{"compound": "tungsten ruthenium iron silicide WRu₃FeSi₅", "space_group": "P4mm, No. 99", "method": "DFT (PBEsol)", "average volume per atom [Å^3/atom]": 12.2}
{"compound": "LaCuSb", "space_group": "P63/mmc", "method": "DFT-LDA", "remark": "doubtful: it includes the strain energy of another functional's geometry", "E_form [eV/atom]": -0.79}
{"compound": "Cr-Co compound Cr₅Co", "space_group": "Cmmm, No. 65", "method": "PET-OMat-S (machine-learned potential)", "lowest optical phonon frequency at Γ (imaginary shown as negative) [1/cm]": 147.1}
{"compound": "Ta3Al2S6", "space_group": "R32", "method": "PET-MAD-S 1.6 (machine-learned potential)", "lowest optical phonon frequency at Γ (imaginary shown as negative) [1/cm]": 81.95}
{"compound": "rubidium niobium iodide Rb₂NbI₆", "space_group": "Fm3̄m, No. 225", "method": "PET-MAD-S 1.6 (machine-learned potential)", "longitudinal sound speed in the polycrystalline material [km/s]": 2.073, "transverse sound velocity vt of the polycrystalline aggregate [km/s]": 1.102, "Debye temperature (elastic) [K]": 105.8}
{"compound": "Mg₄Hg₄S₇Se", "space_group": "P3m1, No. 156", "method": "HSE06 hybrid DFT", "E_form [eV/atom]": -0.86}
{"compound": "In₅SbAs₄", "space_group": "I4/mmm, No. 139", "system": "at 1 GPa", "method": "r2SCAN-L", "N(E) within ~0.2 eV of EF [states/eV per atom]": 0.535}
{"compound": "Sr₂Zn₂GeSn", "space_group": "P6̄m2, No. 187", "method": "HSE06 hybrid DFT", "remark": "without LO-TO splitting", "top zone-centre optical mode [1/cm]": 214}
{"compound": "sodium lithium zinc sulfide NaLiZnS₂", "space_group": "P3m1, No. 156", "system": "+1.5% biaxial strain in the (0001) plane, other dimensions held", "method": "HSE06 hybrid DFT", "mean nearest-neighbour distance [Å]": 2.466, "shortest S nearest-neighbour distance [Å]": 2.320, "largest S–ligand distance in the first coordination shell [Å]": 2.563}
{"compound": "Cd2SnO3", "space_group": "P-3m1", "method": "MACE-MPA-0 (machine-learned potential)", "bulk modulus K [GPa]": 112}
{"compound": "niobium tantalum indium carbide NbTaInC", "space_group": "P3̄m1, No. 164", "system": "on the lattice of NbVInC", "method": "r2SCAN+SOC", "N(E) within ~0.2 eV of EF [states/eV per atom]": 0.385}
{"compound": "ZrTaVMoS₈", "space_group": "Pmm2, No. 25", "method": "rVV10", "E_form [eV/atom]": -1.11}
{"compound": "yttrium scandium nitride YScN₂", "space_group": "C2/m, No. 12", "system": "-4.5% uniaxial strain along [010], other dimensions held", "method": "MACE-MPA-0 (machine-learned potential)", "ΔE vs. the undeformed cell [meV/atom]": 33.53, "σ (uniaxial, tension positive) [GPa]": -18.55}
{"compound": "Ni-Mn-Fe compound Ni₂MnFe", "space_group": "P4/mmm, No. 123", "method": "HSE12", "magnetization M [Bohr magnetons per atom]": 2.09}
{"compound": "Sr2SeI2", "space_group": "R-3m", "system": "on the lattice of Sr2TeI2", "method": "HSE06+D3", "mean nearest-neighbour distance [Å]": 3.258, "mean Se-site bond distance (CN = 6) [Å]": 3.239}
{"compound": "CrW₃C₂N₂", "space_group": "P6̄m2, No. 187", "method": "r2SCAN meta-GGA", "N(E) within ~0.2 eV of EF [states/eV per atom]": 0.374}
{"compound": "indium gallium aluminum arsenide InGa₄Al₂As₇", "space_group": "R3m, No. 160", "method": "SevenNet-0 (machine-learned potential)", "remark": "without LO-TO splitting", "top zone-centre optical mode [1/cm]": 297}
{"compound": "Ti-Pb compound Ti₅Pb₃", "space_group": "Cmmm, No. 65", "method": "PET-OMat-S (machine-learned potential)", "average volume per atom [Å^3/atom]": 19.8}
{"compound": "manganese hafnium tungsten oxide Mn₂HfWO₈", "space_group": "Cmmm, No. 65", "method": "DFT (PBEsol)", "average volume per atom [Å^3/atom]": 11.3}
{"compound": "Ta-Al-Ga compound Ta₆AlGa", "space_group": "Amm2, No. 38", "method": "SevenNet-0 (machine-learned potential)", "remark": "doubtful: it relaxed to a cell whose proportions differ from the given one's by over 8%", "average volume per atom [Å^3/atom]": 17.5}
{"compound": "Pd-Al compound Pd₇Al", "space_group": "I4/mmm, No. 139", "system": "+1.6% biaxial strain in the (001) plane, other dimensions held", "method": "GFN1-xTB (tight binding)", "ΔE vs. the undeformed cell [meV/atom]": 7.379, "mean biaxial stress (tension positive) [GPa]": 4.201}
{"compound": "HfN", "space_group": "P63/mmc", "system": "-2.25% uniaxial strain along [0001]", "measured": "unstrained HfN (Fm-3m): volume 11.53 Å³/atom (diffraction)", "method": "r2SCAN meta-GGA", "average volume per atom [Å^3/atom]": 11.4}
{"compound": "strontium lanthanum silver selenide SrLaAgSe₃", "space_group": "C2/m, No. 12", "system": "+1.5% biaxial strain in the (010) plane", "method": "HSE06 hybrid DFT", "unit-cell parameter a [Å]": 19.10, "lattice parameter b [Å]": 4.209, "cell length c [Å]": 8.850, "density [g cm⁻³]": 5.498, "mean nearest-neighbour distance [Å]": 2.899, "shortest Ag nearest-neighbour distance [Å]": 2.712}
{"compound": "barium strontium telluride BaSrTe₂", "space_group": "P4/mmm, No. 123", "method": "vdW-DF-C09", "second-order elastic constant C33 [GPa]": 97.81, "second-order elastic constant C44 [GPa]": 16.14, "Poisson's ratio from the Hill-averaged bulk and shear moduli": 0.255, "longitudinal sound speed in the polycrystalline material [km/s]": 3.728, "transverse sound velocity vt of the polycrystalline aggregate [km/s]": 2.138, "Debye temperature (elastic) [K]": 208.1}